* WGeO₄ (space group Pnna): r2SCAN calculated band gap 1.30 eV
* SrPbZn2O2S2 (space group P3m1), -2.4% uniaxial strain along [11-20]: DD-r2SCANH calculated band gap 3.74 eV
* cubic KTO, +0.5% (110) biaxial strain: HSEsol calculated band gap 3.37 eV; vs experimental value: unstrained KTaO3 (perovskite, Pm-3m): band gap = 3.5 eV
* AgAlGeS4 (space group C2): PBE0 calculated band gap 3.25 eV
* Ba2IrCuAl4 (space group Amm2), +1.2% biaxial strain in the (100) plane: r2SCAN calculated band gap 0.00 eV
* InScNa₂Cl₆ (space group R3), R3-type order, 50% pairs of dissimilar atoms: r2SCAN calculated band gap 2.97 eV
* Sc₄Sb₂BiP (space group P-3m1): HSE06 calculated band gap 0.00 eV
* PdZr₃Hf₃Sb₂ (space group P-62m): PBEsol+DMFT calculated band gap 0.00 eV
* Ge2SeTe (space group Cm), +1.5% biaxial strain in the (001) plane: GW (G₀W₀@r2SCAN) calculated band gap 0.65 eV
* SrPb₄Te₅ (space group R-3m), +1.6% biaxial (0001) strain at constant perpendicular cell length: HSE06 calculated band gap 1.50 eV
* Ta4Cr3C7 (space group R3), spins up-up-down: AM05 calculated band gap 0.00 eV
* ZnPdO₂ (space group R-3m): PBEsol+DMFT calculated band gap 0.00 eV
* Mn₃BeTe₄ (space group P-4m2), [110] axis strained uniaxially by +0.75%: PBEsol+DMFT calculated band gap 2.17 eV
* ZrHfO₂Se₂ (space group Pmm2), external pressure of 4 GPa: HSE06@PBE calculated band gap 1.79 eV
* hexagonal Ge₂Bi₂Te₅ (space group P-3m1), -2.4% biaxial (0001) strain at constant perpendicular cell length: r2SCAN+rVV10 calculated band gap 0.43 eV
* BiLi₉Sb₂ (space group Immm), -1.5% (001) biaxial strain: DD-r2SCANH (remark: doubtful: the step to a band edge, which was taken from another method's bands, may not hold here) calculated band gap 1.41 eV
* Ga2O3 (space group Pnma), on the lattice of Sc2O3: HSE06 calculated band gap 2.64 eV; vs experimental value: unstrained Ga2O3 (C2/m): band gap = 4.9 eV (direct)
* Ni₄PtCoW₆ (space group Amm2): HSE06 calculated band gap 0.00 eV
* ZrNbFe2P2 (space group Pmn21), +4.5% shear strain between [001] and [010]: HSE06 calculated band gap 0.00 eV
* In₂Ag₂Cu₄Pd (space group C2/m): vdW-DF-C09 calculated band gap 0.00 eV
* Sn₈PtNi₇ (space group P-3m1), -2.25% strain along the [1-100] axis, no transverse cell relaxation: HSE06 calculated band gap 0.00 eV
* Pt₂Ge₂TeSe (space group P2₁), [010] axis strained uniaxially by +2%: GW (G₀W₀@HSE06) calculated band gap 0.79 eV
* B₂PN (space group Amm2): HSE06 calculated band gap 0.96 eV
* selenium dioxide (space group P4₂/mbc), external pressure of 4.5 GPa: HSE06+D3(BJ) calculated band gap 5.12 eV
* 1T-nickel ditelluride: HSE12s calculated band gap 0.00 eV; vs experimental value: band gap = 0 eV (a metal, no gap)
* SnCd₂PbTe₄ (space group Pmmm): mBEEF calculated band gap 0.00 eV
* Se₂I (space group C2/m): GW (G₀W₀@r2SCAN) calculated band gap 0.89 eV
* Ni₃TiSi₂ (space group P-6m2): PBEsol+DMFT calculated band gap 0.00 eV
* bismuth niobate (space group C2/c), +1.5% biaxial (010) strain at constant perpendicular cell length: HSE06 calculated band gap 3.90 eV; vs experimental value: unstrained BiNbO4 (phase not stated): band gap = 2.6 eV
* Cd₂RbCsSbAs (space group P1): LDA calculated band gap 0.00 eV
* C6H7N3O3 (space group P21/c), +1.6% biaxial strain in the (001) plane: HSE06+D3(BJ) calculated band gap 4.20 eV
* Rh₈RuOs (space group P2/m): vdW-DF-cx calculated band gap 0.00 eV